First-principles data

| Compound | Symmetry | Case | Theory | Result | experimental value |
|---|---|---|---|---|---|
| Pb4SnSeTe4 | I4/mmm, tetragonal | - | HSE06 hybrid DFT | strong-absorption onset (α = 10 μm⁻¹) 1.434 eV; reflectance R at λ = 589 nm 61.17 %; real part of the complex refractive index at 589 nm 6.390; k (589 nm) 3.350; real part of the complex refractive index at 193 nm 1.157; k (193 nm) 1.233 | - |
| LaVO3 | Imma, orthorhombic | at the lattice parameters of LaCrO3 | HSE06 hybrid DFT | largest local spin magnetic moment μ_spin 1.564 μ_B | unstrained LaVO3 (distorted perovskite, Pnma): ordered moment 1.3 μB (for V, neutron scattering) |